Task: estimate the N12-SX result for C54 Al2Ru.
Answer: calculated band gap 0.76 eV
When it is measured, the band gap is 0.3 eV (polycrystal, 95% dense, Arrhenius fit of resistivity above 500 K).

Q: What does r2SCAN+rVV10 give for InO4Zn3 (I-42m, #121)?
A: The calculated band gap is 0.00 eV.

Task: estimate the HSE06 hybrid DFT result for BiAlO3 (P4mm).
Answer: calculated band gap 2.97 eV

Q: What does GW (G0W0@PBE) give for AsRb3Se4 (I-43m, #217)?
A: The calculated band gap is 3.08 eV.

Task: estimate the HLE17 result for ZnO (P42/mnm) (+1.6% uniaxial strain along [001]).
Answer: calculated band gap 2.51 eV
Experiment gives unstrained ZnO (hexagonal, P63mc) a band gap of 3.3 eV.

Task: estimate the HSE06 hybrid DFT result for CHf3O2 (Immm, #71).
Answer: calculated band gap 0.00 eV

Task: estimate the HSE06 hybrid DFT result for Al3GeIn3Sc3Sn2 (P-1, #2).
Answer: calculated band gap 0.00 eV

Task: estimate the r2SCAN meta-GGA result for PdRh (I41/amd, #141).
Answer: calculated band gap 0.00 eV